First-principles data

Ta2Ti5 (I4/mmm)
functional: GGA-PBEsol
incompressibility: 132 GPa

GeMg2O6Si (R3)
functional: PET-OMAD-S (machine-learned potential)
Debye temperature from elastic constants: 779.5 K

MoO12W3 (Pm), +0.8% (001) biaxial strain
functional: r²SCAN
volume per atom: 14.1 A^3/atom

CuIn3N2S2 (P-4m2)
functional: r²SCAN
wavenumber of the lowest-lying optical phonon at the Brillouin zone centre (negative if imaginary): 62.54 cm^-1

InOSn3 (Pm-3m), -2% (001) biaxial strain
functional: r²SCAN
calculated band gap: 0.00 eV

Cs2F2H4K3Na (C2)
functional: GGA-PBEsol
ΔH_f: -0.99 eV/atom

Ta2O5 (Cmmm)
functional: RPA@r2SCAN
ΔH_f: -2.97 eV/atom
lab value: Ta2O5 (phase not stated): formation enthalpy = -3.0969 eV/atom (298 K)

Co6Ga3NbTi2 (Immm)
functional: r2SCAN+rVV10
remark: doubtful: it includes the strain energy of another functional's geometry
excess enthalpy over a mechanical mixture of Fm-3m TiCo2Ga and Fm-3m NbCo2Ga: 4.041 meV per atom

Ir6NbW (P-6m2)
functional: GGA-PBEsol
remark: without LO-TO splitting
highest Γ-point phonon frequency: 223 cm^-1

AlInZr2 (P4/mmm), -0.5% (100) biaxial strain
functional: SCAN
volume per atom: 20.2 A^3/atom

AgAlMg2Se4 (I-42m)
functional: HSE06
incompressibility: 53 GPa

CdMg2Se4Zn (Cm)
functional: MACE-MPA-0 (machine-learned potential)
incompressibility: 46 GPa

Ge3SiV4Zr4 (I4mm)
functional: r²SCAN
wavenumber of the lowest-lying optical phonon at the Brillouin zone centre (negative if imaginary): 126.8 cm^-1

LaN2Ni2Sr (P-4m2)
functional: vdW-DF-cx
remark: doubtful: it includes the strain energy of another functional's geometry
ΔH_f: -0.95 eV/atom

zinc germanium dinitride (ZnGeN2) (R-3m)
functional: GGA-PBEsol
volume per atom: 9.5 A^3/atom
lab value: ZnGeN2 (Pna21): volume = 11.40 Å³/atom (diffraction)

Hf2N2Se (P-3m1)
functional: r²SCAN
wavenumber of the lowest-lying optical phonon at the Brillouin zone centre (negative if imaginary): 113.9 cm^-1
mean electronic dielectric constant ε_∞: 8.659
static refractive index n(0) averaged over directions: 2.943
n_e − n_o: 0.109

zirconium disilicide (ZrSi2) (Cmcm)
functional: r²SCAN
λ: 0.225
300 K electron mean free path: 15.13 nm

O5Sc2Sr2 (C2/m)
functional: HSE06
calculated band gap: 5.26 eV

AlBN2 (Pmn21), at 12 GPa
functional: HSE06
calculated band gap: 5.71 eV

PtRu3 (Pm-3m)
functional: PBEsol+DMFT
largest lasting magnetic moment of any d shell in the paramagnetic regime: 0.142 μB
maximum short-time (τ = 0) d-shell moment: 1.594 μB
QP mass enhancement: 1.221

Au3La2Zn (Pmm2)
functional: GGA-PBEsol
polycrystalline longitudinal sound velocity: 3.149 km/s
aggregate shear-wave velocity V_S: 1.443 km/s
Debye temperature from elastic constants: 170.5 K

GeSi2 (I41/amd), uniaxial [100] strain of +2%
functional: r²SCAN
volume per atom: 21.1 A^3/atom

Sn2HfGeN4 (Cm), +1% uniaxial strain along [010]
functional: r²SCAN
static dielectric constant κ: 20.0

GaInSSe2TeZn (P1)
functional: PET-MAD-S 1.6 (machine-learned potential)
remark: without LO-TO splitting
highest Γ-point phonon frequency: 313 cm^-1

CsNa2Bi (R-3m)
functional: rev-vdW-DF2
remark: doubtful: it includes the strain energy of another functional's geometry
ΔH_f: -0.39 eV/atom

TiAl (P-6m2)
functional: HSE06
density of electronic states g(E) within roughly 0.2 eV on either side of the Fermi level: 0.782 states/eV per atom
average band velocity magnitude at E_F: 4.741 10⁵ m/s

Hg2MgSe5Zn2 (I-4m2)
functional: vdW-DF-C09
remark: doubtful: it includes the strain energy of another functional's geometry
ΔH_f: -0.55 eV/atom

ZnAl2GeO6 (P-3m1)
functional: BEEF-vdW
wavenumber of the lowest-lying optical phonon at the Brillouin zone centre (negative if imaginary): 31.40 cm^-1

TaPt (Amm2)
functional: r²SCAN
density of electronic states g(E) within roughly 0.2 eV on either side of the Fermi level: 0.739 states/eV per atom

Pb2SeTe (P4/nmm), +2.4% biaxial strain in the (001) plane, other dimensions held
functional: SOGGA
remark: doubtful
strain energy E_s: 14.41 meV per atom

Mg2Te3Zn (P-3m1)
functional: GGA-PBEsol
calculated density: 5.545 g cm⁻³
mean nearest-neighbor separation: 2.896 Å
a-axis length: 4.112 Å
unit-cell parameter c: 10.16 Å
mean distance d_avg of the 6 nearest atoms from the Te site: 2.917 Å

Ca2CuNRh (P4/mmm)
functional: r²SCAN
ΔH_f: -0.49 eV/atom